First-principles data

triclinic Pd2TeSeS2 [P1, No. 1], biaxial ε_∥ = +1%, (001) plane by r2SCAN meta-GGA → cell length a 8.271 Å, lattice parameter b 8.274 Å, unit-cell parameter c 9.947 Å, theoretical density 5.798 g cm⁻³, mean nearest-neighbor separation 2.342 Å, shortest Te nearest-neighbour distance 2.434 Å
hexagonal Lu5Sb3S [P6_3/mcm, No. 193] by DFT (PBEsol) → E_f -1.2 eV atom⁻¹
orthorhombic CdPI [Cmcm, No. 63] by r2SCAN+D3(BJ) → atomic volume 31 Å³ per atom
FeCo5 [Cmmm] by DFT (PBEsol) → polycrystalline longitudinal elastic wave velocity v_l 6.381 km/s, isotropic aggregate V_S 3.363 km/s, θ_D from the mean sound velocity 510.2 K
monoclinic CoNi4Si10 [C2/m, No. 12], -2% [001] uniaxial strain by PET-OMat-S (machine-learned potential) → atomic volume 13 Å³ per atom
orthorhombic Ti2I3Br3 [Amm2, No. 38] by rev-vdW-DF2 → theoretical density 4.683 g cm⁻³, mean nearest-neighbor separation 2.646 Å, cell length a 6.134 Å, lattice parameter b 11.91 Å, unit-cell parameter c 6.953 Å, I-site bond length averaged over the 2 nearest neighbours 2.776 Å
fluorite-type SiO2 by HSE12 → theoretical smallest valence-to-conduction band gap at the same k-point 4.065 eV; vs observed: SiO2 (P42/mnm): optical gap = 8.75 eV (single crystal, 290 K, optical absorption threshold)
Ba2CuFeO3S [P4/nmm] by mBEEF → net magnetization 0.6 μ_B/atom
trigonal AgSnGaF6 [P3, No. 143], biaxial ε_∥ = -1.5%, (0001) plane by r2SCAN+rVV10 → atomic volume 13 Å³ per atom
rhombohedral MgZnSn2O6 [R3, No. 146] by MACE-MPA-0 (machine-learned potential) → lowest optical-branch frequency at the BZ center (negative for an imaginary mode) 117.8 cm^-1
orthorhombic Mg5SnSe4Te2 [Pmm2, No. 25] by DFT (PBEsol) → atomic volume 24 Å³ per atom
Ca2Ir4ZnPb3 [P-4m2] by DFT (PBEsol) → DOS near E_F (about ±0.2 eV) 0.534 states/eV per atom
tetragonal HfPdAg [I4mm, No. 107] by HSE12s → theoretical E_gap 0.0 eV
CaIrO3-type Ga2O3, constrained to the Mn2O3 lattice by AM05 → theoretical E_gap 1.0 eV; vs observed: unstrained Ga2O3 (monoclinic, C2/m): band gap = 4.9 eV
orthorhombic GaAlPAs [Pmm2, No. 25], biaxial ε_∥ = -3%, (001) plane by WC → theoretical E_gap 0.8 eV
NbIr3 [P63/mmc] by PET-OMAD-S (machine-learned potential) → bulk modulus 321 GPa